- CuCo<sub>2</sub>Ru [Cm, monoclinic], (100) in-plane biaxial strain of +3%, no out-of-plane cell relaxation: PBE (remark: doubtful) mean in-plane stress, positive in tension 12.77 GPa
- Ga<sub>3</sub>InN<sub>4</sub> [P6<sub>3</sub>mc, hexagonal]: PBEsol lowest optical phonon at the zone centre (negative if imaginary) 101.0 cm⁻¹
- GaInAg<sub>2</sub>S<sub>4</sub> [I-4, tetragonal]: PBE theoretical band gap 0.61 eV
- Ni<sub>2</sub>GeSi [Pmn2<sub>1</sub>, orthorhombic], biaxially strained by -2% in the (010) plane: PBEsol lattice constant a 3.290 Å, lattice constant b 5.386 Å, lattice constant c 5.536 Å, density 7.385 g/cm³, mean distance to the nearest neighbour 2.295 Å, shortest distance from Ni to its first shell of neighbours 2.250 Å
- 2H-Ge: r2SCAN (remark: without LO-TO splitting) highest zone-center phonon frequency 299 cm-1; vs measured: highest zone-centre phonon = 299 cm⁻¹ (4-layer polytype, powder, Raman)
- CdSiNSb [P3m1], +1.5% uniaxial strain along [1-100]: PBE theoretical band gap 0.00 eV
- LiH [Fm-3m], +1.5% uniaxial strain along [110]: MACE-MPA-0 (machine-learned potential) (remark: without LO-TO splitting) highest zone-center phonon frequency 686 cm-1; vs measured: unstrained LiH (Fm-3m): highest zone-centre phonon = 590.4 cm⁻¹ (zone-centre TO phonon)
- GaIn<sub>3</sub>Sb<sub>4</sub> [P3m1, trigonal]: PET-OMAD-S (machine-learned potential) (remark: without LO-TO splitting) highest zone-center phonon frequency 197 cm-1